- Mo6PbS8 (R-3), +3% biaxial strain in the (0001) plane: SevenNet-0 (machine-learned potential) mean atomic volume 20.1 Å3/atom [expt.: unstrained Mo6PbS8 (R-3): volume = 18.63 Å³/atom (diffraction)]
- ordered Cd0.8Hg0.2Se (Imm2), using the Cd4HgS5 cell parameters: HSE06@PBE calculated lowest direct band-gap energy E_dir 1.326 eV
- InGa3Al2P6 (Cm): GFN1-xTB (tight binding) GH 36.23 GPa, Young's modulus E in the Hill approximation 92.77 GPa, Poisson's ratio (Voigt–Reuss–Hill average) 0.280, empirically predicted hardness HV 5.471 GPa, polycrystalline longitudinal sound velocity 5.857 km/s, shear sound speed (polycrystalline) 3.236 km/s
- NiRu (R-3m), -0.75% biaxial strain parallel to (0001): AM05 average DOS within approximately ±0.2 eV of the Fermi level 1.382 states/eV per atom, mean magnitude of the group velocity on the Fermi surface 3.534 10⁵ m/s
- CoFe2Ni (R-3m): PET-OMat-S (machine-learned potential) formation energy 0.02 eV atom⁻¹
- CsCl-type SiRu (Pm-3m): optB88-vdW bulk modulus 238 GPa
- CrN3W2 (P-6m2): r²SCAN (remark: not the ground state) average DOS within approximately ±0.2 eV of the Fermi level 0.524 states/eV per atom, near-EF spin polarization 56.29 %, maximum atom-resolved spin moment 2.446 μB
- K3Fe2F9 (P-62c): PBE+U formation energy -2.88 eV atom⁻¹